DFT results

monoclinic Mg₄ZnCdO₆ in C2, #5, uniaxially strained by -1% along [010] by DFT-HSE06 => volume 10 Å³ per atom
hexagonal Ti₁₂AlSi₅C₆ in P6̄2m, #189 by PET-OMAD-S (machine-learned potential) => volume 13 Å³ per atom
K2NiF4-type Ca₂GeO₄, uniaxially strained by +1.5% along [110] by mBEEF => volume 12 Å³ per atom; vs measured: unstrained Ca2GeO4 (Pnma): volume = 14.46 Å³/atom (295 K, diffraction)
Sc4Te3Se in Cmmm by DFT-r2SCAN => volume 24 Å³ per atom